DFT results

Calculations on Al3 Be2 Li3 S10 Zn2 (I-42d) with r2SCAN yield a density of 2.58 g/cm³, an energy above competing phases of 24 meV/atom and a cohesive energy of 4.07 eV/atom.

With r2SCAN, we obtain for barium superoxide (P4_2/mnm) a largest atomic moment of 0.32 μB, a magnetisation of 0.00 T and a lead of parallel spins over the best other order of -2 meV per magnetic atom.

Calculations on 1T-nickel ditelluride with r2SCAN+rVV10 yield a volume of 22.6 Å³/atom. When it is measured, the volume is 22.94 Å³/atom (diffraction).

Calculations on Gd1 O4 Rb2 Sc1 (Pc) with r2SCAN (remark: the magnetic order is undecided) yield a largest atomic moment of 6.80 μB, a magnetisation of 0.48 T and a lead of parallel spins over the best other order of 0.0 meV per magnetic atom.

With r2SCAN+rVV10, we obtain for Bi2 C3 Hf4 In2 (P-3m1) a net moment of 0.00 μB/atom.

Calculations on H2 O6 Rh3 S2 Se2 Y4 (P-3m1) with r2SCAN+D4 yield a bulk modulus of 100 GPa.

With HSE06 with 35% exact exchange, we obtain for Cd8 Eu1 Hg23 S32 (P-42m) (share: 35) a band gap by HSE06 with 35% exact exchange of 0.91 eV.

With HSE06, we obtain for Ag1 Hf13 O42 Zn14 (P1) (remark: the magnetic order is undecided) a largest atomic moment of 0.32 μB and a magnetisation of 0.01 T.

Calculations on Mn2 O9 Sr3 Ti1 (P-3m1) with HSE06 yield a theoretical least direct gap of 3.01 eV.

With r2SCAN, we obtain for bridgmanite (magnesium metasilicate) (Pnma) a net moment of 0.00 μB/atom.

Calculations on niobium oxide dichloride (C2) with r2SCAN+D4 yield a density of 3.63 g/cm³ and an energy above competing phases of -38 meV/atom.

With r2SCAN, we obtain for C13 O4 Zr15 (P-3m1) a shear modulus of 98 GPa and a Young's modulus of 233 GPa.

With r2SCAN, we obtain for NaSrGaO3 (Cc) a bulk modulus of 73 GPa.

With RPBE, we obtain for C1 Mn2(111) (Pbcn) (slab: large) an adsorption energy of H by RPBE of -0.41 eV.

With r2SCAN+rVV10, we obtain for Ba1 K1 O6 Pd1 Ta1(11-23) (P6_3mc) (remark: may be polar) a surface energy of 1.55 J/m2.

With HSE06, we obtain for copper zinc silicon selenide (P-42_1m) a theoretical least direct gap of 1.64 eV and a theoretical band gap with spin-orbit coupling of 1.58 eV. In the lab, Cu2ZnSiSe4 (wurtz-stannite, Pmn21) shows a smallest direct gap of 2.35 eV (300 K) and a band gap of 2.2 eV (300 K, indirect).

With r2SCAN, we obtain for Heusler Ru2MnSn a largest atomic moment of 3.63 μB, a magnetisation of 0.00 T, a size of the spin polarisation at Fermi level of 0.00 % and a lead of parallel spins over the best other order of -108 meV per magnetic atom. Experimentally, it has an ordered moment of 3.4 μB (for Mn, 15 K, neutron powder diffraction).

With derived from HSE06, and from the study of self-trapping (r2SCAN+rVV10, with the carrier's self-interaction removed), with any spin-orbit correction, we obtain for F6 Ge1 Ti1 (R3) a theoretical band gap, with any spin-orbit shift, less the depth of the self-trapped hole's level of 1.72 eV.

Calculations on the (150) surface of Nb2AuN (Cmcm) with r2SCAN yield a surface energy of 1.71 J/m2.

Calculations on Al1 P1 Se1 Zn1 (R3m) with r2SCAN+rVV10 yield a density of 3.95 g/cm³, an energy above competing phases of 8 meV/atom and a cohesive energy of 3.69 eV/atom.

Calculations on Tb2MgNi9Cu3B3 (R-3m) with r2SCAN yield a volume of 12.1 Å³/atom.

Calculations on Os2 P2 Th1 (Pnma) with HSE06 yield a theoretical least direct gap of 0.74 eV and a theoretical band gap with spin-orbit coupling of 0.59 eV.

Calculations on Zr3Ni6Al2 (P-6m2) with r2SCAN yield a volume of 14.4 Å³/atom.

Calculations on Ba1 Pt1 Sr1 (F-43m) with r2SCAN+rVV10 yield a theoretical band gap of 0.00 eV.

With HSE06, we obtain for Be1 Cs2 Te4 Zn2 (Ibam) a theoretical band gap of 2.77 eV.

With r2SCAN, we obtain for Li3VS4 (I-42m) a shear modulus of 12 GPa and a Young's modulus of 32 GPa.

Calculations on Ba2 Fe1 I1 O3 (P4/nmm) with r2SCAN+rVV10 yield a largest atomic moment of 3.60 μB, a magnetisation of 0.00 T and a lead of parallel spins over the best other order of -197 meV per magnetic atom.

Calculations on Ba4 O1 Zn2 (P4/mmm) with r2SCAN yield an energy of formation of -0.87 eV/atom.

Calculations on S1 Ta9 (P4/nmm) with r2SCAN yield a volume of 17.9 Å³/atom.

With r2SCAN, we obtain for Mg2 Se1 Te3 Zn2 (P-4m2) a net moment of 0.00 μB/atom.

Calculations on V2O4(SeO3) (P212121) with r2SCAN yield a volume of 16.5 Å³/atom.

With RPBE, we obtain for N1 Sc1 Ta1(001) (P4/nmm) an adsorption energy of O by RPBE of 1.15 eV.